## niobium dicarbide [P6/mmm]
DFT-PBEsol results
near-Fermi-level density of states (DOS, window half-width ≈ 0.2 eV): 0.443 states/eV per atom
average v_F: 8.412 10⁵ m/s

## NaCl-type lutetium monosulfide, +1.5% (001) biaxial strain
DFT-PBE results
V/N: 20.1 Å³/atom
observed: unstrained LuS (Fm-3m): volume 19.21 Å³/atom (diffraction)

## laurite (ruthenium disulfide)
PET-OMAD-S (machine-learned potential) results
Voigt–Reuss–Hill shear modulus: 119.5 GPa
Young's modulus (Voigt–Reuss–Hill average): 291.3 GPa
C11: 397.2 GPa
C12: 60.16 GPa
C44: 94.67 GPa
ν (Hill average): 0.219

## alpha-Ti [P63/mmc], at 6 GPa
DFT-PBEsol results
ρ(300 K): 47.3 μΩ-cm
observed: Ti (α hcp, P63/mmc) at ambient pressure: resistivity 42 μΩ cm